- trigonal Ga$_{3}$P$_{2}$As (#156): HSEsol calculated band gap 1.98 eV
- HfZrO4 (Pc), -1.6% biaxial strain in the (001) plane: HSE06@PBE calculated band gap 6.03 eV
- orthorhombic SrPbHfTiO$_{6}$ (#25): r2SCAN calculated band gap 2.84 eV
- Zn3CdSn2O8 (Pm), -3.6% uniaxial strain along [001]: PBEsol0 calculated band gap 3.00 eV
- trigonal CaPb$_{2}$Sb$_{2}$ (#164): PBEsol calculated band gap 0.00 eV
- tetragonal RuVSi$_{4}$ (#123): PBE calculated band gap 0.00 eV
- Pb7GeO8 (Cm), +2% biaxial strain in the (001) plane: HSE06@PBE calculated band gap 2.03 eV
- GaAlO3 (R3m): HSE06@PBE calculated band gap 3.64 eV [lab value: GaAlO3 (alloy, R-3c): band gap = 6.45 eV (film, XPS energy-loss onset)]
- monoclinic GeSi$_{5}$ (#12), +1.2% biaxial strain in the (100) plane: GFN1-xTB (tight binding) calculated band gap 0.18 eV
- rhombohedral Ga$_{4}$C (#166), +1% biaxial strain in the (0001) plane: PBEsol calculated band gap 0.00 eV
- trigonal In$_{4}$GaSc$_{3}$N$_{8}$ (#156): PBEsol calculated band gap 0.85 eV
- trigonal ordered Cd$_{0.5}$Hg$_{0.5}$Te (#156): PBEsol (remark: doubtful: so small a gap may close between the k-points) calculated band gap 0.05 eV
- cubic FePt (#221): revTPSS (remark: not the ground state) calculated band gap 0.00 eV [lab value: FePt (P4/mmm): band gap = 0 eV (metallic, no gap)]
- orthorhombic SnGe$_{2}$O$_{6}$ (#21), on the lattice of Ti2SnO6: PBEsol calculated band gap 1.56 eV
- rock salt AgCl (#225), +1.5% biaxial strain in the (110) plane: GW (G₀W₀@PBE) calculated band gap 2.02 eV [lab value: unstrained AgCl (rock-salt, Fm-3m): band gap = 3.3 eV (indirect)]
- MgCd2SSe2 (Imm2), -2.4% biaxial strain in the (001) plane: GLLB-SC calculated band gap 2.38 eV
- trigonal Ge$_{2}$Ga$_{2}$Te$_{5}$ (#164), +1% biaxial strain in the (0001) plane: rev-vdW-DF2 calculated band gap 0.00 eV
- monoclinic Sn$_{2}$GeSiO$_{8}$ (#10), +4.5% biaxial strain in the (001) plane: GW (G₀W₀@PBEsol) calculated band gap 2.48 eV
- tetragonal ordered Ge$_{0.2}$Si$_{0.8}$C (#82), -3% uniaxial strain along [110]: PBE calculated band gap 1.10 eV
- hexagonal AlCu (#187), on the lattice of CoCu: r2SCAN calculated band gap 0.00 eV [lab value: unstrained AlCu (body-centered orthorhombic): band gap = 0 eV (metallic, no gap)]
- trigonal ordered SnS$_{1.5}$Se$_{0.5}$ (#156), +1.5% biaxial strain in the (0001) plane: HSE06@PBE calculated band gap 1.29 eV
- Sc3GaO6 (R3): PBE0 calculated band gap 7.09 eV
- TlBr, sheet: HSE06@PBE calculated band gap 3.79 eV
- TiPSe3 (R-3): PBE+D3(BJ) calculated band gap 0.00 eV
- orthorhombic GeZrO$_{4}$ (#65), -1% uniaxial strain along [010]: GW (G₀W₀@LDA) calculated band gap 3.14 eV
- orthorhombic-I HfO$_{2}$ (#61), -1.6% biaxial strain in the (001) plane: HSE06@PBE calculated band gap 5.89 eV [lab value: unstrained HfO2 (monoclinic, P21/c): band gap = 5.7 eV]
- β-Co, -1.5% uniaxial strain along [110]: r2SCAN calculated band gap 0.00 eV [lab value: unstrained Co (A1, Fm-3m): band gap = 0 eV (metallic, no gap)]
- Mg2ZnO3 (P-3m1), +1% uniaxial strain along [0001]: GW (G₀W₀@PBE) calculated band gap 4.76 eV
- orthorhombic Hf$_{3}$ZrCAs$_{3}$ (#38): PBEsol calculated band gap 0.00 eV
- orthorhombic In$_{4}$Al$_{2}$P$_{3}$As$_{3}$ (#25), -3% biaxial strain in the (001) plane, other dimensions held: HSE06@PBE calculated band gap 1.70 eV
- In2Al2S3Se (Pm), +1.5% biaxial strain in the (010) plane, other dimensions held: HSE06@PBE calculated band gap 2.14 eV
- trigonal SnWS$_{2}$Se$_{2}$ (#156): r2SCAN+rVV10 calculated band gap 0.00 eV